How well do first-principles methods describe C4H4CdCl2N6 (C2/c)?

### Volume
| source | value | notes |
|---|---|---|
| expt. | 13.47 Å³/atom | 213 K, diffraction |
| r2SCAN+rVV10 | 12.96 Å³/atom | calculated |